{"formula": "platinum disulfide", "sg": "R-3m, rhombohedral", "case": "(0001) in-plane biaxial strain of -1.2%", "xc": "HSE06+D3(BJ)", "calculated band gap Eg [eV]": 1.32, "expt.": "unstrained PtS2 (P-3m1): band gap 0.95 eV (layer-type structure)"}
{"formula": "MoP2", "sg": "Cmc21", "xc": "HSE", "calculated band gap Eg [eV]": 0.00, "expt.": "band gap 0 eV (orthorhombic Cmc21, metallic, no gap)"}
{"formula": "sodium lithium gallium selenide (NaLiGa2Se4)", "sg": "I-4, tetragonal", "xc": "GGA-PBEsol", "calculated band gap Eg [eV]": 1.98}
{"formula": "B2AsBi", "sg": "P-4m2, tetragonal", "xc": "HSE", "calculated band gap Eg [eV]": 0.90}
{"formula": "Ca2RhPdZn", "sg": "Cm", "xc": "HSE", "calculated band gap Eg [eV]": 0.00}
{"formula": "lithium copper aluminum selenide (LiCuAl2Se4)", "sg": "I-42m, tetragonal", "xc": "r²SCAN", "calculated band gap Eg [eV]": 1.86}
{"formula": "BSe", "sg": "R-3m", "case": "+2% biaxial strain in the (0001) plane", "xc": "r2SCAN+D3(BJ)", "calculated band gap Eg [eV]": 1.90}
{"formula": "Ge2SSe2Te", "sg": "P3m1, trigonal", "xc": "LDA (VWN)", "calculated band gap Eg [eV]": 0.00}